Cs2LiInCl6 [Fm-3m] by r2SCAN meta-GGA => V/N 27.6 Å³ per atom [lab value: Cs2LiInCl6 (R-3m): volume 28.02 Å³/atom (diffraction)]
SnSi3C2Ge2 [P3m1], +1% biaxial strain in the (0001) plane by PET-MAD-S 1.6 (machine-learned potential) => strain energy E_s 2.347 meV atom⁻¹, ⟨σ_∥⟩ (tension positive) 2.188 GPa
CrVO4 [Cmmm] by PET-OMat-S (machine-learned potential) => V/N 10.2 Å³ per atom [lab value: CrVO4 (Cmcm): volume 11.38 Å³/atom (diffraction)]
FeGeO3 clinopyroxene [C2/c] by PBE+U => E_f -1.92 eV per atom
WSnS4 [P-6m2], -2.4% biaxial strain in the (0001) plane by PBE+D3(BJ) => strain energy E_s 18.64 meV atom⁻¹, ⟨σ_∥⟩ (tension positive) -6.539 GPa
GdGa3O6 [Cm], on the lattice of InGa3O6 by DFT (PBE) => lowest q = 0 optical phonon frequency ν_opt (minus sign if imaginary) -39.28 cm-1
Cd3Zn2O5 [R-3m], +1% uniaxial strain along [0001] by PW91 (remark: doubtful) => electronic density of states near the Fermi level (within about 0.2 eV) 0.022 states/eV per atom
alpha-WSi2, -1.5% biaxial strain in the (001) plane by PET-OMat-S (machine-learned potential) => lowest q = 0 optical phonon frequency ν_opt (minus sign if imaginary) 271.6 cm-1
GeAs2S2Te2 [Imm2] by DFT (PBEsol) => E_f 0.01 eV per atom
Pb2GeSTe2 [P3m1] by PET-MAD-S 1.6 (machine-learned potential) => lowest q = 0 optical phonon frequency ν_opt (minus sign if imaginary) 38.57 cm-1
B6P [R-3m], +2% biaxial strain in the (10-10) plane by HSE06@PBE => calculated E_g 3.17 eV [lab value: unstrained B6P (boron carbide type, R-3m): band gap 3.3 eV (300 K, indirect, E perpendicular to c, optical absorption)]
Al4SbAs3 [P-43m] by PBEsol+D3(BJ) (remark: without LO-TO splitting) => highest optical phonon frequency at Γ 391 cm-1